Simulation summary

AgBGeO4 (I-4), (100)-oriented surface, 9.7-Å-thick slab
functional: DFT-r2SCAN
calculated E_gap: 1.96 eV

CdHg3Se3S (R3m)
functional: mBEEF
calculated E_gap: 0.00 eV

plattnerite (PbO2), (001)-oriented surface, 5.1-Å-thick slab
functional: SCAN
calculated E_gap: 0.44 eV
experiment: bulk PbO2 (β, P42/mnm): optical gap = 1.7 eV

NaAgGa2Te4 (I-42m)
functional: PBEsol0
calculated E_gap: 1.42 eV

Ca6Sn2O (P-3m1), (10-11)-oriented surface, 12.3-Å-thick slab
functional: r2SCAN+D3(BJ)-ATM
calculated E_gap: 0.00 eV

Hf2Nb2Ta3TiC8 (P1)
functional: DFT-HSE06
calculated E_gap: 0.00 eV

YSc4 (I4/m), (110)-oriented surface, 10.4-Å-thick slab
functional: DFT-PBEsol
calculated E_gap: 0.00 eV

AgSn4Sb5 (I4/mmm), (110) surface, 12.0 Å film
functional: DFT-PBEsol
calculated E_gap: 0.00 eV

BaRh2F12 (P-1)
functional: HSE06+D3(BJ)
calculated E_gap: 1.98 eV

PbN3Br (Pnma)
functional: r2SCAN+rVV10
calculated E_gap: 2.82 eV

NbMo2Se6 (Cm), nanosheet, number of layers: 1
functional: HSEsol
calculated E_gap: 0.00 eV

Zr3O2 (R-3c)
functional: DFT-HSE06
calculated E_gap: 0.00 eV

NaNbO3 (R3c)
functional: WC
calculated E_gap: 2.89 eV
experiment: NaNbO3 (Pbcm): band gap = 3.28 eV (approximate)

K2NaLiPbO4 (Cm)
functional: DFT-HSE06
calculated E_gap: 2.74 eV

Ca3SeC3 (P-6m2), (11-20) surface, 4.0 Å film
functional: DFT (LDA)
calculated E_gap: 0.86 eV

AgAlS2 (Pna2_1), (010)-oriented surface, 7.9-Å-thick slab
functional: HISS
calculated E_gap: 3.79 eV
experiment: bulk AgAlS2 (I-42d): band gap = 3.19 eV (single crystal, 300 K, thermoreflectance)